MgZnTe2 (P3m1), (11-20) surface, 4.4 Å film; GGA-PBEsol; mean nearest-neighbour (NN) spacing: 2.606 Å; z_max − z_min of the slab's atomic positions: 2.873 Å; shortest nearest-neighbor distance: 2.562 Å
AlIn5P2As3Sb (P1), neutral missing phosphorus atom (v_P) (next to 4 In), 36-atom cell, from the pure elements; GGA-PBEsol (remark: doubtful: it includes the strain energy of another functional's geometry); E_f: 2.06 eV
SnSiC2 (P63mc), neutral Si-on-Sn antisite, 32-atom cell, from the pure elements; PBE+rVV10L (remark: doubtful: it includes the strain energy of another functional's geometry); E_f: -2.15 eV
KCrO2 (C2/m); r²SCAN; theoretical largest Eg near the Fermi energy: 2.610 eV; theoretical E_gap (HOMO-LUMO): 2.610 eV
MgRuSn4 (I4/mcm), silver-on-magnesium substitution (Ag_Mg), 1 in 4; GGA-PBE; density of states N(E) averaged over approximately EF ± 0.4 eV: 0.241 states/eV per atom
Be3ZnS2Te2 (R3m); PET-OMat-S+D3(BJ) (machine-learned potential); lowest Γ-point phonon frequency excluding acoustic modes (imaginary reported as negative): 54.80 1/cm
Sb4Se3Te3 (Cm), two-dimensional structure, 2 layers; HSE06+D3(BJ); theoretical bandgap energy: 0.55 eV; vs observed: bulk Sb2Se1.5Te1.5 (alloy): optical gap = 0.09 eV (optical properties)
BaPbSO5 (Cm); GGA-PBEsol (remark: doubtful: it includes the strain energy of another functional's geometry); formation enthalpy: -1.99 eV per atom
R-phase BiFeO3, titanium-on-iron substitution (Ti_Fe), 1 in 6; GGA-PBE; lattice constant a: 5.645 Å; unit cell dimension c: 14.07 Å; average distance from the dopant site to its 6 nearest neighbors: 2.013 Å; relative change in volume per atom: 0.842 %
WSnS2Se2 (P3m1), neutral Se vacancy (next to 3 W), 24-atom cell, from the pure elements; r2SCAN+rVV10 (remark: doubtful: it includes the strain energy of another functional's geometry); E_f: 4.16 eV
MnS (R-3m); GGA-PBEsol; maximum local spin moment: 3.935 μB; vs observed: MnS (α, Fm-3m): ordered moment = 5 μB (for Mn, 4.2 K)
BaMn2Sb2 (I4/mmm), neutral missing antimony atom (v_Sb), 25-atom cell; r²SCAN; average outward displacement of the defect's nearest neighbors: -0.292 Å; maximum change in position of a host atom: 0.507 Å
PtAu (R-3m); SevenNet-0 (machine-learned potential); atomic volume: 16.8 Å³ per atom
LaYNb2O8 (C2); GGA-PBE; mh* (harmonic average over directions): 1.798 mₑ
KAg2AsO4 (I-42m), (100) facet, 8.8 Å film; r²SCAN; ionization energy: 5.52 eV
Al2AsSb (R3m), tin-on-antimony substitution (Sn_Sb), 1 in 7; GGA-PBEsol; substitution energy: 1.10 eV
Hf4PdCd (C2/m), (100) facet, 11.8 Å film; r²SCAN (remark: doubtful: it includes the strain energy of another functional's geometry); surface energy γ: 2.88 J m⁻²
YAl2InN4 (P2/m); PET-OMat-S (machine-learned potential); atomic volume: 11.1 Å³ per atom
CsRbSnI6 (F-43m), Te substituting for I, 16.7% Te; GGA-PBEsol (remark: doubtful: the moment doesn't fit the electron count, so bands are partly filled on this k-mesh); total spin moment ms of the cell: 0.815 μB; maximum local spin moment: 0.329 μB
Al2Ga2CO4 (Cc); GGA-PBEsol; mass per unit volume: 3.820 g cm⁻³; mean nearest-neighbour (NN) spacing: 1.825 Å; lattice constant a: 5.856 Å; lattice parameter b: 8.646 Å; unit cell dimension c: 9.253 Å; β (conventional cell): 90.59 °
Sn3Ge4Si3 (Cm); GGA-PBEsol; theoretical bandgap energy: 0.00 eV
Mg2SnO4 (Pbam), (010) facet, 4.9 Å film; GGA-PBE; ionization energy: 6.27 eV
GaAlO3 (Cm); PW91; theoretical bandgap energy: 2.78 eV; vs observed: GaAlO3 (alloy, R-3c): band gap = 6.45 eV (film, XPS energy-loss onset)
CoRu (P4/mmm); GGA-PBE; density of states N(E) averaged over approximately EF ± 0.4 eV: 1.434 states/eV per atom; spin polarization P close to the Fermi level: -2.36 %; maximum local spin moment: 0.771 μB; Drude ħω_p (rms average over x, y and z): 7.811 eV; unscreened plasma energy in the basal plane: 7.949 eV; Drude ħω_p (c-axis component): 7.528 eV
Sc8AlGaN10 (P-1); SevenNet-0 (machine-learned potential); Voigt–Reuss–Hill shear modulus: 109.2 GPa; Young's modulus E in the Hill approximation: 278.3 GPa; highest Γ-point phonon frequency of the simulation cell: 684.9 1/cm; Sc4AlN5–Sc4GaN5 mixing energy (C2/m endmembers as reference): -1.210 meV per atom; VRH Poisson's ratio: 0.275; longitudinal sound speed in the polycrystalline material: 8.842 km s⁻¹
ThMn2Ge2 (I4/mmm); GGA-PBEsol; atomic volume: 16.9 Å³ per atom
Sr2MgH6 (P-3m1), (10-10) facet, 18.7 Å film; GGA-PBE (remark: doubtful: it includes the strain energy of another functional's geometry); surface energy γ: 0.66 J m⁻²
Cd3SSeTe (P3m1), neutral Te-on-S antisite (site 2 of 2), 36-atom cell, from the pure elements; GGA-PBE; E_f: 0.30 eV
Cs2PbSnBr3Cl3 (Cmmm); PET-OMAD-S (machine-learned potential); highest Γ-point phonon frequency of the simulation cell: 235.9 1/cm
HfPtS4 (P2/m), sheet, 2 layers; HSE06@PBE (remark: doubtful: the cells may differ in a second way, such as a distortion that only some of them made, so their differences needn't come from the stated change); ionization energy: 6.65 eV
Sr2HfRuO6 (I4/m), (100) facet, 8.4 Å film; PW91; net spin moment: 0.20 μ_B/atom
CoWMo2Si8 (Immm); MACE-MPA-0 (machine-learned potential); formation enthalpy: -0.32 eV per atom